Simulation summary

Cd2SSe in Cm, no. 8, (100) biaxial strain, ε = -1% by Stillinger-Weber (force field) -> volume 25.9 Å³ per atom
Cd6S5Se in Cm, no. 8, (001) biaxial strain, ε = +3% by DFT-PBEsol -> volume 25.9 Å³ per atom
cubic PbHfO3 in Pm-3m by DFT (r2SCAN) -> calculated lowest direct band-gap energy E_dir 2.930 eV [measured: PbHfO3 (perovskite, Pbam): band gap 3.4 eV (optical measurement)]
GaSn11 in Cm by DFT (r2SCAN) -> density of states within about 0.4 eV of the Fermi energy 0.422 states/eV per atom
stishovite (SiO2) in P42/mnm, no. 136 by DFT-PBE -> volume 8.0 Å³ per atom [measured: volume 7.76 Å³/atom (diffraction)]
Hf3CN2 in P-3m1, no. 164 by DFT (LDA) -> a-axis lattice constant 3.190 Å, c 7.788 Å, theoretical density 13.93 g/cm³, mean nearest-neighbour (NN) spacing 2.238 Å, minimum first-shell distance around N 2.230 Å, distance from N to its farthest first-shell neighbor 2.284 Å
BeVMn in Ama2, no. 40, (001) biaxial strain, ε = +1.5% by DFT-PBEsol -> a-axis lattice constant 7.384 Å, b lattice parameter 7.796 Å, c 4.425 Å, theoretical density 5.991 g/cm³, mean nearest-neighbour (NN) spacing 2.317 Å, minimum first-shell distance around Mn 2.190 Å
MgCdBr4, 2D form by DFT (r2SCAN) -> calculated lowest direct band-gap energy E_dir 4.176 eV
GeSi2C3 in P3m1, no. 156 by DFT-PBE -> direction-averaged hole mass m_h (harmonic mean) 0.509 m₀
Sr2SnPbO6 in P4/mmm, no. 123 by optB88-vdW -> calculated band gap 0.00 eV
L12 TiPd3 in Pm-3m by PET-OMat-S (machine-learned potential) -> polycrystalline shear modulus in the Voigt-Reuss-Hill approximation 85.67 GPa, VRH Young's modulus 219.6 GPa, elastic stiffness coefficient c11 250.1 GPa, elastic stiffness coefficient c12 126.5 GPa, elastic stiffness coefficient c44 106.6 GPa, Poisson's ratio (Voigt–Reuss–Hill average) 0.282
HgZn2SeTe2 in P3m1, at 2 GPa by CHGNet 0.3.0 (machine-learned potential) (remark: doubtful: it relaxed to a cell whose proportions differ from the given one's by over 8%) -> volume 28.0 Å³ per atom